According to PET-OMat-S (machine-learned potential), β-HgS (F-43m) has a volume per atom of 27 Å3/atom. Experimentally, it has a volume of 25.05 Å³/atom (diffraction). According to MACE-MPA-0 (machine-learned potential), InGa3As4 (R3m) has a volume per atom of 25 Å3/atom. According to PBE, V2N (P42/mnm) has a volume per atom of 11 Å3/atom. At the PBEsol level, ScInSi2O7 (C2, monoclinic) shows a volume per atom of 12 Å3/atom. At the PBEsol level, Hf2TiC3 (I4/mmm, tetragonal) shows a volume per atom of 12 Å3/atom. At the CHGNet 0.3.0 (machine-learned potential) level, antiperovskite Sc3InB (P = 12 GPa) shows a volume per atom of 18 Å3/atom. Experimentally, Sc3InB (Pm-3m) at ambient pressure has a volume of 18.96 Å³/atom (diffraction). According to r2SCAN, Ru2Rh (Cmcm, orthorhombic) has a volume per atom of 14 Å3/atom. At the PET-OMat-S (machine-learned potential) level, cotunnite-type MgH2 shows a volume per atom of 8 Å3/atom. When MgH2 (P42/mnm) is measured, the volume is 10.27 Å³/atom (diffraction).